DFT results

| compound | space group | experiment | theory | remark | E_f [eV/atom] |
|---|---|---|---|---|---|
| Cr1 Mo2 O12 Te1 | I4mm | - | GGA-PBE | - | -1.45 |
| Cl1 N1 Ti2 | P6̄m2 | - | GGA-PBE | - | -1.04 |
| Al1 B1 Ga2 P4 | Pm | - | GGA-PBEsol | - | -0.30 |
| Co1 Ni2 Pt2 | Imm2 | - | r2SCAN+rVV10 | doubtful: it includes the strain energy of another functional's geometry | -0.06 |
| Cu3 O4 Zn1 | Imm2 | - | GGA-PBE | - | -0.65 |
| rock salt VN | Fm3̄m | formation enthalpy = -217.2 kJ/mol (298 K) | GGA-PBE | - | -0.99 |
| Hf1 Li5 P3 | C2/c | - | GGA-PBEsol | doubtful: it includes the strain energy of another functional's geometry | -0.78 |
| Bi2 O2 Se1 | R3̄m | Bi2 O2 Se1 (I4/mmm): formation enthalpy = -437.7 kJ/mol, or -0.9072 eV/atom (298 K, temperature dependence of measured decomposition pressure) | PBE+D3(BJ) | - | -0.81 |
| Ge2 In1 Sb1 Te5 | R3m | - | DFT-LDA | doubtful: it includes the strain energy of another functional's geometry | -0.13 |
| Co1 Nb1 Si2 | Pmmm | - | GGA-PBE | - | -0.28 |
| Al1 Ga1 N1 Sb1 | P3m1 | - | rVV10 | - | -0.09 |
| Ga1 N1 Ni1 V2 | P4/mmm | - | GGA-PBEsol | - | -0.63 |
| ZnZrCSe | P3m1 | - | vdW-DF | - | -0.15 |
| Chevrel-phase Mo₆PbS₈ | - | - | GGA-PBE | - | -0.69 |
| Al1 As2 In2 N1 | Cm | - | GGA-PBE | - | -0.23 |
| In6PAs5 | P3m1 | - | SevenNet-l3i5 (machine-learned potential) | - | -0.23 |
| Hf1 O3 Sr1 | Cmcm | Hf1 O3 Sr1 (monoclinic): formation enthalpy = -1783.6 kJ/mol (298 K) | r²SCAN | - | -3.75 |
| Ba1 S6 Sr1 Zr2 | P6̄m2 | - | GGA-PBEsol | doubtful: it includes the strain energy of another functional's geometry | -1.76 |
| HfZrW2Mo2 | Imm2 | - | PET-OMAD-S (machine-learned potential) | - | -0.15 |
| Mn6 N2 Pt1 Ru1 | P4/mmm | - | DFT-LDA | doubtful: it includes the strain energy of another functional's geometry | -0.25 |
| Ga2 Ge2 S5 | P3̄m1 | - | DFT-LDA | - | -0.53 |
| Cd1 O2 Pb1 | P4mm | - | DFT-LDA | doubtful: it includes the strain energy of another functional's geometry | -1.06 |
| InAgO | P4/mmm | - | GGA-PBEsol | - | -0.26 |
| Bi2 Ni1 Ru1 | P3̄m1 | - | MACE-MPA-0 (machine-learned potential) | - | 0.13 |